Simulation summary

* CuAu I: EAM (force field) C44 60.36 GPa, VRH Poisson's ratio 0.375, polycrystalline P-wave velocity 3.348 km/s, transverse elastic wave velocity in the polycrystal 1.495 km/s, θD from the mean sound velocity 206.3 K
* ZrTa2TiSi4 (Pmm2): revPBE calculated bandgap 0.00 eV
* orthorhombic RhCa2O4 (Cmce): LDA electronic density of states near the Fermi level (within about 0.4 eV) 0.549 states/eV per atom, highest spin moment of any atom 0.000 Bohr magnetons
* TaVN2 (Imm2): MACE-MPA-0 (machine-learned potential) minimum optical phonon frequency ω_min at the Γ point (imaginary modes negative) 121.3 cm-1
* orthorhombic Ba3B2As4 (P212121), at 8 GPa: HSE06@PBE calculated bandgap 0.57 eV
* Ga2AlP2As (P3m1): GFN1-xTB (tight binding) volume 22.4 Å^3/atom
* orthorhombic Sb3B5N8 (Pmm2): LDA volume 12.6 Å^3/atom
* monoclinic NbLaMg2O6 (C2/m): AM05 ΔEf -2.77 eV/atom
* trigonal ordered W0.5Mo0.5N (P-3m1): SevenNet-0 (machine-learned potential) (remark: without LO-TO splitting) top zone-centre optical mode 716 cm-1
* hexagonal BAs (P-6m2): LDA volume 17.6 Å^3/atom; vs observed: BAs (F-43m): volume 13.63 Å³/atom (diffraction)
* tetragonal Al2InScN4 (I-4), -1% biaxial strain in the (001) plane: PBE total energy per atom referenced to zero strain 1.484 meV per atom, average in-plane stress (tensile positive) -1.812 GPa
* trigonal MnCdS2 (P3m1): r2SCAN+rVV10 (remark: not the ground state; doubtful: it includes the strain energy of another functional's geometry) ΔEf -0.94 eV/atom
* LaPt2GePb (Pmm2): PBEsol electronic density of states near the Fermi level (within about 0.2 eV) 0.575 states/eV per atom
* orthorhombic TiSnSr2O6 (Pmm2): rigid-ion Morse (force field) (remark: doubtful) volume 12.8 Å^3/atom
* NiO (Fm-3m), +1.2% biaxial strain in the (001) plane: rigid-ion Morse (force field) (remark: not the ground state) total energy per atom referenced to zero strain 2.990 meV per atom, average in-plane stress (tensile positive) 4.197 GPa
* Sn2CGe (P3m1), at 8 GPa: WC electronic density of states near the Fermi level (within about 0.2 eV) 0.239 states/eV per atom